Within PET-MAD-S 1.6 (machine-learned potential), chalcopyrite CdGeAs₂ is found to have a volume of 25.3 Å³/atom. HfC [P6₃/mmc, no. 194] was studied in PBE, where its volume equals 14.9 Å³/atom. Within MEAM (force field), Pt₂Ni₃ [C2/m, no. 12] is found to have a volume of 12.6 Å³/atom. Within PBEsol, ScAlN₂ [Cm, no. 8] is found to have a volume of 12.3 Å³/atom. AgBiMo₂O₈ [I4̄, no. 82] was studied in PBEsol+U, where its volume equals 13.3 Å³/atom. CuAu-ordered Ga₂AsP [P4̄m2, no. 115] was studied in r²SCAN, where its volume equals 21.5 Å³/atom. Within MACE-MPA-0 (machine-learned potential), AlIn₃Sb₃N [R3m, no. 160] is found to have a volume of 28.0 Å³/atom. InGa₂Al₃As₆ [Cm, no. 8] was studied in r²SCAN, where its volume equals 23.7 Å³/atom. CdMgZn₂Te₄ [Pm, no. 6] was studied in r2SCAN+D3(BJ), where its volume equals 30.9 Å³/atom. TiNbO₄ [Cmmm, no. 65] was studied in PBEsol, where its volume equals 11.0 Å³/atom. Within PBEsol, rock-salt HfN [Fm-3m] is found to have a volume of 11.4 Å³/atom. In experiments on it, the volume is 11.53 Å³/atom (diffraction). Mn4Fe8Co3Ni [I4mm] was studied in PBEsol, where its volume equals 10.9 Å³/atom. Within PBEsol, 3C-SiC is found to have a volume of 10.3 Å³/atom. Experiment gives it a volume of 10.35 Å³/atom (diffraction). AlAg [R3̄m, no. 166] was studied in PBE, where its volume equals 17.0 Å³/atom. Within WC, MgHgSi₂O₆ [R3, no. 146] is found to have a volume of 9.9 Å³/atom. Within optB88-vdW, BaSnPCl [R3m, no. 160] is found to have a volume of 32.3 Å³/atom. Within PBE, V₃MoCo₄Si₄ [P4̄3m, no. 215] is found to have a volume of 13.5 Å³/atom. Within PBEsol+D3(BJ), rhombohedral Bi₂Se₃ [R3̄m, no. 166] is found to have a volume of 27.2 Å³/atom. In the lab, it shows a volume of 28.38 Å³/atom (diffraction). GaAl₃N₄ [Cm, no. 8] was studied in PET-OMAD-S (machine-learned potential), where its volume equals 10.7 Å³/atom. geikielite (MgTiO3) [R-3] was studied in r²SCAN, where its volume equals 10.2 Å³/atom. Experiment gives it a volume of 10.25 Å³/atom (diffraction). Within PBEsol, ScNbO₄ [I4₁/a, no. 88] is found to have a volume of 10.8 Å³/atom. FeNiB₂ [Pmn2₁, no. 31] was studied in LDA, where its volume equals 7.5 Å³/atom. PdNi [R3̄m, no. 166] was studied in MEAM (force field), where its volume equals 13.2 Å³/atom. Within PET-OMat-S (machine-learned potential), Mg3AlCd3 [Cm] is found to have a volume of 21.4 Å³/atom. Within PBEsol, CuInSSe [P3m1, no. 156] is found to have a volume of 22.6 Å³/atom. Mo₃SeS₅ [Cm, no. 8] was studied in PBE+D3(BJ), where its volume equals 17.6 Å³/atom. ZrTiN₂ [Pmmn, no. 59] was studied in PBEsol, where its volume equals 10.6 Å³/atom. Within PBEsol, MoMn [Cmmm] is found to have a volume of 13.2 Å³/atom. Within PBE, Ti₄N₄SO [Cm, no. 8] is found to have a volume of 17.2 Å³/atom. Within PBEsol, L12 TaCo₃ [Pm3̄m, no. 221] is found to have a volume of 11.5 Å³/atom. Experimentally, it has a volume of 12.36 Å³/atom (diffraction). Within SevenNet-0 (machine-learned potential), Ti₃VO₈ [Cm, no. 8] is found to have a volume of 12.2 Å³/atom. Within PBEsol, Sn₂CGe [R3m, no. 160] is found to have a volume of 21.8 Å³/atom.